{"formula": "InS", "case": "sheet", "xc": "SevenNet-l3i5 (machine-learned potential)", "lowest optical-branch frequency at the BZ center (negative for an imaginary mode) [cm⁻¹]": 35.32}
{"formula": "ZnY2SnN4", "sg": "I-42m", "xc": "SevenNet-0 (machine-learned potential)", "Voigt–Reuss–Hill shear modulus [GPa]": 34.58, "Young's modulus E in the Hill approximation [GPa]": 93.89, "elastic stiffness c11 [GPa]": 151.0, "elastic stiffness c12 [GPa]": 97.36, "elastic stiffness c13 [GPa]": 95.51, "elastic stiffness c33 [GPa]": 120.8}
{"formula": "SnO", "sg": "Pca21", "lab value": "SnO (tP4, P4/nmm): density = 6.45 g/cm³", "xc": "rev-vdW-DF2", "a [Å]": 5.392, "lattice parameter b [Å]": 5.672, "c lattice constant [Å]": 5.098, "D_calc [g/cm³]": 5.739, "average distance from each atom to its closest neighbor [Å]": 2.135}
{"formula": "HgZnSeTe", "sg": "P1", "case": "P1 order with 58% unlike pairs", "xc": "DFT (r2SCAN)", "ΔE_f [eV/atom]": -0.44}
{"formula": "cubic spinel Fe2CoO4", "lab value": "saturation moment per atom = 0.529 μB (spinel)", "xc": "DFT (PBEsol)", "remark": "doubtful: two programs disagree under PBEsol", "net spin moment [μB/atom]": 0.71}
{"formula": "monoclinic TiZrMg2N4", "sg": "P2/m", "xc": "AM05", "computed electronic band gap [eV]": 0.52}
{"formula": "C5H6N2O5", "sg": "P-1", "case": "at 1 GPa", "xc": "rVV10", "CBM effective mass [mₑ]": 4.37}
{"formula": "orthorhombic TaLiSe3", "sg": "Pnma", "xc": "TASK", "computed direct band gap [eV]": 0.506}
{"formula": "tetragonal NiAg2Co2", "sg": "I4mm", "xc": "PBEsol+DMFT", "largest persistent d-electron local moment in the paramagnet [μB]": 1.178, "largest unscreened (instantaneous) d-shell local moment [μB]": 1.723, "m*/m_band": 3.315}
{"formula": "rhombohedral Pd2SiGe2", "sg": "R3m", "xc": "DFT (r2SCAN)", "D_calc [g/cm³]": 6.203, "average distance from each atom to its closest neighbor [Å]": 2.385, "a [Å]": 3.942, "c lattice constant [Å]": 46.10, "⟨d⟩ from the Pd site to its 4 NNs [Å]": 2.461}
{"formula": "monoclinic NiCo3Fe", "sg": "P21/m", "case": "on the lattice of FeCo3Pt", "xc": "DFT (r2SCAN)", "net spin moment [μB/atom]": 1.87}
{"formula": "cubic Mg4SiGeO8", "sg": "F-43m", "case": "+1.5% biaxial strain in the (001) plane", "xc": "hybrid DFT (HSE06)", "D_calc [g/cm³]": 3.921, "average distance from each atom to its closest neighbor [Å]": 1.812, "shortest bond length from Si to its first coordination sphere [Å]": 1.677, "distance from silicon to the furthest atom in its first coordination sphere [Å]": 1.677, "strain along the (001) plane normal [%]": -1.115}
{"formula": "tetragonal Al3NiFe2", "sg": "P4/mmm", "xc": "DFT (PBEsol)", "net spin moment [μB/atom]": 0.14}
{"formula": "monoclinic ordered In0.6Sc0.4N", "sg": "C2/m", "case": "+1% uniaxial strain along [001]", "xc": "DFT (r2SCAN)", "cell volume per atom [A^3/atom]": 12.3}
{"formula": "rhombohedral ordered Mg0.5Cd0.5Cl", "sg": "R-3m", "xc": "TASK", "computed direct band gap [eV]": 1.405}
{"formula": "orthorhombic SnCuHf", "sg": "Pnma", "xc": "SevenNet-0 (machine-learned potential)", "bulk modulus K [GPa]": 109}
{"formula": "cubic CoUBa2O6", "sg": "Fm-3m", "xc": "DFT (PBEsol)", "Debye temperature from elastic constants [K]": 356.2}
{"formula": "Cr3Pt7", "sg": "C2/m", "xc": "MACE-MPA-0 (machine-learned potential)", "cell volume per atom [A^3/atom]": 15.0}
{"formula": "SiS2", "sg": "C2/m", "lab value": "SiS2 (I-42d): volume = 21.34 Å³/atom (diffraction)", "xc": "rev-vdW-DF2", "cell volume per atom [A^3/atom]": 17.4}
{"formula": "orthorhombic AlNi6Hf", "sg": "Amm2", "xc": "MACE-MPA-0 (machine-learned potential)", "ΔE_f [eV/atom]": -0.48}
{"formula": "AlYO3 perovskite", "case": "+1% biaxial strain in the (100) plane", "lab value": "unstrained AlYO3 (P63/mmc): volume = 12.34 Å³/atom (diffraction)", "xc": "PET-OMat-S (machine-learned potential)", "cell volume per atom [A^3/atom]": 10.6}
{"formula": "cubic Ni2GeO4", "sg": "Fd-3m", "case": "+3% uniaxial strain along [110], other dimensions held", "xc": "vdW-DF2", "net spin moment [μB/atom]": 0.57}
{"formula": "rutile VO2", "sg": "P42/mnm", "case": "+1.12% shear strain between [110] and [001]", "xc": "hybrid DFT (HSE06)", "net spin moment [μB/atom]": 0.33}
{"formula": "monoclinic C4H9N5", "sg": "C2/c", "xc": "optB88-vdW", "remark": "doubtful", "CBM effective mass [mₑ]": 5.73}